Calculated properties

Li2SiO3 (Cmc21) / PBEsol / static dielectric constant ε_0: 6.3; vs measured: static permittivity = 6.7 (1 kHz to 10 MHz)
Co4FeNi4 (I4/mmm) / PBEsol / average volume per atom: 10.5 Å^3/atom
Al5Cu6W (Cmmm) / PBEsol / average volume per atom: 13.1 Å^3/atom
K2GaBSe4 (Ama2) / HSE06 / theoretical direct band gap: 1.682 eV
LaPtAlO6 (P312) / MACE-MPA-0 (machine-learned potential) / softest optical mode frequency at q = 0 (negative if unstable): 101.2 cm⁻¹
CaIr4La2Mg3 (C222) / N12 / formation energy: -0.30 eV/atom
Mg7PbS6Se2 (P3m1), on the lattice of CdMg7S6Se2 / HSE06 / average nearest-neighbor distance ⟨d_NN⟩: 2.458 Å / average nearest-neighbor distance at the 4-coordinate Pb site: 2.789 Å
MgYIr4 (F-43m) / LDA / average volume per atom: 16.5 Å^3/atom
Hf4MoNb4 (I4/mmm), -2.4% uniaxial strain along [100] / PET-OMAD-S (machine-learned potential) / strain energy: 3.009 meV per atom / applied uniaxial stress (σ > 0 for tension): -2.041 GPa
FeSi2 (Cmce), -2% biaxial strain in the (010) plane / HSE06 / longest Fe–neighbour distance in the first coordination sphere: 2.396 Å / strain perpendicular to the (010) plane: 1.079 %
GaS (R-3m), +1.2% uniaxial strain along [11-20] / HSE06+D3 / cell length c: 23.46 Å / crystal density: 3.843 g/cm^3 / average nearest-neighbor distance ⟨d_NN⟩: 2.325 Å / shortest S–neighbor distance in the first coordination shell: 2.325 Å / longest S–neighbour distance in the first coordination sphere: 2.336 Å / average strain perpendicular to the loading direction: -0.833 %; vs measured: unstrained GaS (3-layer polytype, R-3m): a = 3.605, c = 23.45 Å (powder X-ray diffraction); unstrained GaS (hexagonal (lamellar), P63/mmc): density = 3.86 g/cm³
Pb2SnSiSb4 (I-4) / PET-MAD-S 1.6 (machine-learned potential) / formation energy: 0.18 eV/atom